DFT results

DFT (PBEsol) predicts that CSi2 (Cm) has a density of states within about 0.4 eV of the Fermi level of 0.159 states/eV per atom.
rev-vdW-DF2 predicts that Hf2ZrC3 (Fmmm) has a density of states within about 0.4 eV of the Fermi level of 0.138 states/eV per atom.
AM05 predicts that VWMo$_2$Si$_8$ (#119) (remark: doubtful: the average over energy may be far from the value at the Fermi level itself, and can even change the other way) has a density of states within about 0.4 eV of the Fermi level of 0.252 states/eV per atom.
DFT (PBE) gives TiRuNi$_2$Si$_8$ (#65) (under 8 GPa) a density of states within about 0.4 eV of the Fermi level of 0.298 states/eV per atom.
DFT (PBEsol) gives In$_7$AlN$_7$As (#6) a density of states within about 0.4 eV of the Fermi level of 0.061 states/eV per atom.
DFT (PBEsol) predicts that Mg2CdAsP (Pmm2) (remark: doubtful: the average over energy may be far from the value at the Fermi level itself, and can even change the other way) has a density of states within about 0.4 eV of the Fermi level of 0.135 states/eV per atom.
optB88-vdW gives WMoGeSi3 (Pm) (-2% biaxial strain in the (001) plane) a density of states within about 0.4 eV of the Fermi level of 0.168 states/eV per atom.
PBE+D3(BJ) gives Ag$_2$InGaTe$_4$ (#40) a density of states within about 0.4 eV of the Fermi level of 0.194 states/eV per atom.
DFT (PBEsol) gives ordered W$_{0.5}$Mo$_{0.5}$Si$_2$ (#67) ((010) biaxial strain, ε = +2%) a density of states within about 0.4 eV of the Fermi level of 0.120 states/eV per atom, an energy relative to the unstrained cell of 16.13 meV/atom and a mean in-plane stress, positive in tension of 9.445 GPa.
DFT (PBE) gives CsKNO8Br (I-4m2) (on the lattice of CsKNO8I) (remark: doubtful: the average over energy may be far from the value at the Fermi level itself, and can even change the other way) a density of states within about 0.4 eV of the Fermi level of 0.639 states/eV per atom.
DFT (PBEsol) predicts that Cu3S2Se (P-6m2) has a density of states within about 0.4 eV of the Fermi level of 0.310 states/eV per atom.
DFT (PBE) gives TaNbCo3Ga (P-6m2) (-1.6% uniaxial strain along [0001]) a density of states within about 0.4 eV of the Fermi level of 1.252 states/eV per atom, an energy relative to the unstrained cell of 3.039 meV/atom and a uniaxial stress, positive in tension of -4.546 GPa.
DFT (r2SCAN) predicts that Ta$_3$TiSi$_8$ (#21) (-2.4% strain applied along the [010] axis) has a density of states within about 0.4 eV of the Fermi level of 0.270 states/eV per atom, an energy relative to the unstrained cell of 9.135 meV/atom and a uniaxial stress, positive in tension of -8.956 GPa.
DFT (r2SCAN) predicts that skutterudite-type NiSb$_3$ has a density of states within about 0.4 eV of the Fermi level of 0.505 states/eV per atom.
DFT (PBEsol) gives Hf2TiVO8 (C2/m) (-2.4% biaxial strain in the (001) plane) (remark: doubtful) a density of states within about 0.4 eV of the Fermi level of 0.278 states/eV per atom, a spin polarisation near the Fermi level of 96.80 % and an energy relative to the unstrained cell of 12.04 meV/atom.
DFT (r2SCAN) gives Si$_5$C$_7$ (#38) (remark: doubtful) a density of states within about 0.4 eV of the Fermi level of 0.149 states/eV per atom.
DFT-LDA predicts that Sr$_3$NbRu$_2$O$_9$ (#65) ((001) biaxial strain, ε = +2%) has a density of states within about 0.4 eV of the Fermi level of 0.480 states/eV per atom, a spin polarisation near the Fermi level of -4.07 % and a largest spin moment on one atom of 0.160 μB.
DFT (PBEsol) predicts that ordered Hf$_{0.5}$Zr$_{0.5}$N (#187) has a density of states within about 0.4 eV of the Fermi level of 0.252 states/eV per atom and an energy relative to the C2/m order of -0.719 meV/atom.
DFT (PBE) gives Zr$_3$Ta$_2$Nb$_2$N$_7$ (#160) a density of states within about 0.4 eV of the Fermi level of 0.398 states/eV per atom.
PW91 gives HfZrNb$_2$O$_8$ (#25) ((001) biaxial strain, ε = -0.5%) (remark: doubtful: the average over energy may be far from the value at the Fermi level itself, and can even change the other way) a density of states within about 0.4 eV of the Fermi level of 0.491 states/eV per atom.
DFT-LDA gives Tl5Bi3 (I4/mcm) (+0.75% uniaxial strain along [100]) a density of states within about 0.4 eV of the Fermi level of 0.521 states/eV per atom, an energy relative to the unstrained cell of 0.125 meV/atom and a uniaxial stress, positive in tension of 0.152 GPa.
vdW-DF-cx predicts that Mn$_3$Cr$_3$O$_8$ (#166) (remark: not the ground state) has a density of states within about 0.4 eV of the Fermi level of 0.233 states/eV per atom, a spin polarisation near the Fermi level of 64.42 % and a largest spin moment on one atom of 4.337 μB.
DFT (PBE) gives Mn$_2$Fe$_3$Pt$_4$Ni$_3$ (#38) (+3% strain applied along the [001] axis) a density of states within about 0.4 eV of the Fermi level of 1.017 states/eV per atom, a spin polarisation near the Fermi level of -32.11 %, a largest spin moment on one atom of 3.388 μB, an energy relative to the unstrained cell of 6.680 meV/atom and a uniaxial stress, positive in tension of 5.033 GPa.
DFT (PBEsol) gives Li$_2$Fe$_3$TeO$_8$ (#186) (under 4.5 GPa) a density of states within about 0.4 eV of the Fermi level of 0.616 states/eV per atom, a spin polarisation near the Fermi level of -27.02 % and a largest spin moment on one atom of 3.193 μB.
LAK gives W$_6$CdSnSe$_6$ (#174) a density of states within about 0.4 eV of the Fermi level of 0.293 states/eV per atom.
DFT-LDA predicts that LaCrGe$_3$ (#194) (magnetic moments reversed on every other (10-10) plane) has a density of states within about 0.4 eV of the Fermi level of 0.476 states/eV per atom and a largest spin moment on one atom of 1.330 μB. Experimentally, LaCrGe3 (P63/mmc) has an ordered moment of 1.22 μB (for Cr, by neutron diffraction).
DFT (PBEsol) gives Ag3SbO4 (P-43n) (remark: doubtful) a density of states within about 0.4 eV of the Fermi level of 0.184 states/eV per atom.
AM05 predicts that Sn3Si4Ge7 (R3m) (R3m order with 29% unlike pairs) has a density of states within about 0.4 eV of the Fermi level of 0.070 states/eV per atom.
DFT (PBE) predicts that HfZr$_2$TiSi$_4$ (#6) (+1% strain applied along the [001] axis) has a density of states within about 0.4 eV of the Fermi level of 0.356 states/eV per atom, an energy relative to the unstrained cell of 1.385 meV/atom and a uniaxial stress, positive in tension of 2.580 GPa.
DFT (r2SCAN) gives Ti2NbCN2 (Amm2) a density of states within about 0.4 eV of the Fermi level of 0.368 states/eV per atom.
PBE+D3(BJ) predicts that V2S3Se (P-6m2) (+3% biaxial strain in the (0001) plane) has a density of states within about 0.4 eV of the Fermi level of 0.466 states/eV per atom, a spin polarisation near the Fermi level of -23.27 %, a largest spin moment on one atom of 0.842 μB, an energy relative to the unstrained cell of 18.30 meV/atom and a mean in-plane stress, positive in tension of 5.718 GPa.
DFT (PBEsol) predicts that Hf$_2$ZrNbO$_8$ (#25) (+1% strain applied along the [100] axis) (remark: doubtful) has a density of states within about 0.4 eV of the Fermi level of 0.255 states/eV per atom.